First-principles data

NdMg₃ [Fm3̄m] was studied in HSE06, where its volume equals 27.2 Å³/atom. In experiments on it, the volume is 25.23 Å³/atom (diffraction).
Within PBEsol, Cd₆HgSeTe₆ [R3m] is found to have a volume of 33.4 Å³/atom.
In₂AlMgSr₂ [Cm] was studied in r2SCAN, where its volume equals 28.9 Å³/atom.
CuGeNO [Pmc2₁] was studied in r²SCAN+D3(BJ)-ATM, where its volume equals 13.0 Å³/atom.
Within SOGGA, Ni₁₀CoMn [C2/m] is found to have a volume of 10.4 Å³/atom.
Zr4Cu [I4/mmm] was studied in r2SCAN, where its crystallographic density Dx equals 6.846 g cm⁻³, its nearest-neighbor distance averaged over all atoms equals 2.978 angstrom, its lattice constant a equals 3.191 angstrom, its c-axis lattice parameter equals 20.42 angstrom and its average Cu-site bond length (12 nearest neighbors) equals 2.961 angstrom.
Within HISS+SOC, PtBaGe₃ [I4mm] is found to have a theoretical E_gap of 0.00 eV.
Within PBEsol, Zr3C2 [P-3m1] (+1.5% biaxial strain in the (11-20) plane) (remark: without LO-TO splitting) is found to have a top zone-centre optical mode of 569 cm⁻¹.
Within r2SCAN, Rb2PtSe2 [Immm] (+3.6% biaxial strain in the (100) plane, other dimensions held) is found to have a theoretical E_gap of 1.24 eV.
K2Mg3PbP4 [C222] was studied in PBEsol, where its volume equals 25.6 Å³/atom.
Cu5Si [Cmmm] was studied in PBEsol, where its bulk modulus B equals 169 GPa.
PtSnZrS₆ [P3m1] was studied in DD-RSH-CAM, where its theoretical minimum direct band gap equals 2.092 eV.
Within M05-2X, Ag₂SrBaP₂ [P3̄m1] (-3.6% biaxial strain in the (0001) plane) is found to have a theoretical minimum direct band gap of 2.738 eV.
Within r2SCAN, Rh₂Ta [Cmcm] (-3.6% biaxial strain in the (010) plane, other dimensions held) is found to have a frequency of the lowest Γ-point optical mode (negative values denote imaginary frequencies) of 107.5 cm⁻¹.
ScZnCuSe₃ [Cm] was studied in LDA, where its E_form equals -0.83 eV atom⁻¹.
Ga₄NP₂Sb [P3m1] was studied in TM, where its N(E) within ~0.2 eV of EF equals 0.116 states/eV per atom.
Ag3TaSSe3 [R3m] (-1.5% biaxial strain in the (0001) plane) was studied in HSE06, where its theoretical minimum direct band gap equals 3.005 eV.
Cu₂Hf₃ [I4/mmm] (at 4 GPa) was studied in r²SCAN+SOC, where its theoretical E_gap equals 0.00 eV.
Within mTASK, Ti₂ZrS₃H₃Br₃ [Cm] (remark: doubtful) is found to have a conduction-band effective mass of 1.76 m_e.
MgIn2O4 [Imma] was studied in r2SCAN, where its volume equals 12.5 Å³/atom.
Within HSE12, AgCuZnSiSe4 [I-4] is found to have a volume of 22.9 Å³/atom.
Within r2SCAN, In₇N₂P₄As [R3m] is found to have a volume of 23.0 Å³/atom.
Within HISS, Ga₂Au₂ScBa [P3̄m1] is found to have an elastic stiffness constant C33 of 110.9 GPa, an elastic stiffness constant C44 of 20.53 GPa, a ν (Hill average) of 0.294, a longitudinal sound speed in the polycrystalline material of 3.686 km/s, a transverse wave speed cT in a polycrystalline solid of 1.992 km/s and a Debye temperature from elastic constants of 232.2 K.
Cs3RbAuI2Cl [Pm] was studied in SevenNet-l3i5 (machine-learned potential), where its volume equals 51.4 Å³/atom.
Within r2SCAN, ordered Mg₀.₅Zn₀.₅Se [R3m] (-1.5% biaxial strain in the (0001) plane) is found to have a lattice constant a of 4.038 angstrom, a c-axis lattice parameter of 20.36 angstrom, a crystallographic density Dx of 4.291 g cm⁻³, a nearest-neighbor distance averaged over all atoms of 2.470 angstrom, a smallest first-neighbour distance of magnesium of 2.515 angstrom and a maximum first-shell bond length around magnesium of 2.573 angstrom.
TiCdSO₆ [P312] was studied in PBEsol, where its volume equals 10.7 Å³/atom.
SnNiAg [P4/nmm] was studied in PBEsol, where its volume equals 17.1 Å³/atom.
Within vdW-DF-C09, GaRuMg [Pmmm] (remark: without LO-TO splitting) is found to have a top zone-centre optical mode of 341 cm⁻¹.
Pt₂HfSr [P4/mmm] was studied in HISS, where its Debye temperature from elastic constants equals 218.0 K.
RhCu3 [P-6m2] was studied in MACE-MPA-0 (machine-learned potential), where its elastic stiffness constant C44 equals 47.63 GPa, its ν (Hill average) equals 0.333, its longitudinal sound speed in the polycrystalline material equals 4.846 km/s, its transverse wave speed cT in a polycrystalline solid equals 2.428 km/s and its Debye temperature from elastic constants equals 346.7 K.
Heusler InCu₂Lu was studied in PBEsol, where its volume equals 16.8 Å³/atom. Measurements on it find a volume of 17.24 Å³/atom (diffraction).
Zn₄YCd [P6/mmm] was studied in HISS, where its volume equals 18.7 Å³/atom.